{"compound": "brookite TiO₂", "system": "ε_[001] = +1.6%, uniaxial", "method": "PBEsol+U", "calculated lowest direct band-gap energy E_dir [eV]": 2.679, "expt.": "unstrained TiO2 (brookite, Pbca): band gap = 3.0 eV"}
{"compound": "powellite (CaMoO₄)", "system": "ε_[110] = +3%, uniaxial", "method": "MGGAC", "calculated lowest direct band-gap energy E_dir [eV]": 4.102, "expt.": "unstrained CaMoO4 (I41/a): band gap = 3.87 eV (powder, optical band gap)"}
{"compound": "monoclinic InSbS₃", "space_group": "#12", "system": "biaxially strained by +0.5% in the (100) plane", "method": "r²SCAN+D3(BJ)", "remark": "without LO-TO splitting", "highest optical phonon frequency at Γ [cm^-1]": 319}
{"compound": "hexagonal Sr₃BPO₃", "space_group": "#194", "method": "r²SCAN+D4", "volume per atom [Å^3/atom]": 18.9, "expt.": "volume = 19.02 Å³/atom (diffraction)"}
{"compound": "orthorhombic InAl₂N₃", "space_group": "#44", "system": "biaxially strained by +3.6% in the (001) plane", "method": "GLLB-SC", "calculated lowest direct band-gap energy E_dir [eV]": 3.171}
{"compound": "Ba2Ta2O7", "space_group": "Imma", "method": "DFT (r2SCAN)", "volume per atom [Å^3/atom]": 14.8}
{"compound": "hexagonal CuAl₂Si", "space_group": "#194", "method": "DFT (r2SCAN)", "remark": "without LO-TO splitting", "highest optical phonon frequency at Γ [cm^-1]": 323}
{"compound": "cubic Cs₃TaS₄", "space_group": "#217", "method": "DFT-LDA", "formation energy [eV atom⁻¹]": -1.35}
{"compound": "cubic ZrZnCoAl", "space_group": "#216", "method": "hybrid DFT (HSE06)", "remark": "without LO-TO splitting", "highest optical phonon frequency at Γ [cm^-1]": 275}
{"compound": "orthorhombic Rb₄Li₂BiSb", "space_group": "#38", "method": "DFT (PBEsol)", "effective mass of electrons [m_e]": 0.12}
{"compound": "alpha-TiCr₂", "system": "biaxially strained by -1.5% in the (001) plane", "method": "MACE-MPA-0 (machine-learned potential)", "ΔE vs. the undeformed cell [meV per atom]": 2.704, "mean in-plane stress (negative in compression) [GPa]": -2.241}
{"compound": "trigonal MoBr₆", "space_group": "#162", "system": "at a pressure of 1.5 GPa", "method": "DFT-LDA", "lowest Γ-point phonon frequency excluding acoustic modes (imaginary reported as negative) [cm^-1]": 55.67}
{"compound": "trigonal GaAlTeS", "space_group": "#156", "system": "biaxially strained by -0.8% in the (0001) plane", "method": "rev-vdW-DF2", "volume per atom [Å^3/atom]": 26.1}
{"compound": "tetragonal InSn", "space_group": "#123", "system": "at a pressure of 4 GPa", "method": "MACE-MPA-0 (machine-learned potential)", "remark": "doubtful: it relaxed to a cell whose proportions differ from the given one's by over 8%; without LO-TO splitting", "highest optical phonon frequency at Γ [cm^-1]": 124}
{"compound": "tetragonal Cr₄Mg", "space_group": "#87", "method": "hybrid DFT (HSE06)", "lowest Γ-point phonon frequency excluding acoustic modes (imaginary reported as negative) [cm^-1]": 157.1}
{"compound": "trigonal Sr₃CaTa₂O₉", "space_group": "#164", "method": "DFT (r2SCAN)", "formation energy [eV atom⁻¹]": -3.29}